Compound, Space group, Case, measured, Functional, Volume [Å³/atom]
La₃Mg₄Lu, P4/mmm, -, -, MACE-MPA-0 (machine-learned potential), 29.8
ordered In₀.₅Al₀.₅BP₂, I4̄2m, -, -, r²SCAN, 16.8
Se, C222₁, uniaxially strained by -1% along [010], "unstrained Se (P21/c): volume 28.47 Å³/atom (173 K, diffraction)", rev-vdW-DF2, 28.2
Sr₄Ru₂CoNiSi₄, Aem2, -, -, GGA-PBEsol, 22.9